Crystal & Space group & Method & Volume per atom [Å^3/atom] & measured \\
\hline
O2 Si1 & I$\bar{4}$m2 & DFT (PBEsol) & 21.1 & O2 Si1 (P3121): volume = 12.62 Å³/atom (diffraction) \\
manganese indium arsenide MnInAs & P4/nmm & DFT (r2SCAN) & 23.8 & - \\
potassium manganese bromide K$_2$MnBr$_5$ & P4/mmm & r²SCAN+U & 34.3 & - \\
potassium chromium fluoride KCr$_2$F$_6$ & P4mm & r²SCAN+U & 14.2 & - \\
Sr2FeMoO6 & I4/m & DFT (PBE) & 12.6 & Sr2FeMoO6 (I4/mmm): volume = 12.28 Å³/atom (diffraction) \\
CsCl-type OsSi & - & DFT (PBE) & 12.9 & OsSi (P213): volume = 13.22 Å³/atom (diffraction) \\
cubic sodium tungsten bronze (NaWO$_3$) & - & r²SCAN+rVV10 & 11.6 & volume = 11.50 Å³/atom (diffraction) \\
Au1 Cl1 Te1 & P2$_1$/m & r²SCAN+D4 & 27.7 & - \\
H6 O1 Si2 & P2$_1$ & r²SCAN+D4 & 12.1 & H6 O1 Si2 (P212121): volume = 13.08 Å³/atom (diffraction) \\
Ca3La2Pb3 & P63/mcm & DFT (PBE) & 35.3 & - \\
C14 TmMg$_2$ & - & DFT (PBE) & 25.3 & - \\
ytterbium tantalum oxide YbTaO & P4/nmm & DFT (PBE) & 15.5 & - \\
NaTcH8 & Amm2 & DFT (r2SCAN) & 8.8 & - \\
cesium sodium bismuth oxide Cs$_2$NaBiO$_3$ & R3m & HSEsol & 27.9 & - \\
Br1 Dy2 I1 O2 & Pmma & DFT (PBE) & 27.9 & - \\
lithium protactinium oxide Li$_8$PaO$_6$ & R$\bar{3}$ & r²SCAN+rVV10 & 9.8 & - \\
CsKPt & Pnma & DFT (PBE) & 37.6 & - \\
rhombohedral AlF$_3$ & - & DFT (r2SCAN) & 10.8 & volume = 10.90 Å³/atom (diffraction) \\
Cs3Au3Bi2 & R-3m & DFT (PBE) & 40.5 & - \\
lithium chromium oxide Li$_3$Cr$_2$O$_5$ & P1 & r²SCAN+U & 8.5 & - \\
sodium magnesium hydride NaMgH$_3$ & R$\bar{3}$c & DFT (r2SCAN) & 11.0 & NaMgH3 (Pnma): volume = 11.38 Å³/atom (diffraction) \\
Br1 O1 Y1 & I4/mmm & r²SCAN+D3 & 22.9 & - \\
molybdenum iron silicide MoFe$_3$Si$_6$ & P$\bar{4}$c2 & DFT (r2SCAN) & 12.8 & - \\
Ba2YBiO6 & I4/m & DFT (r2SCAN) & 15.9 & Ba2YBiO6 (Fm-3m): volume = 15.73 Å³/atom (diffraction) \\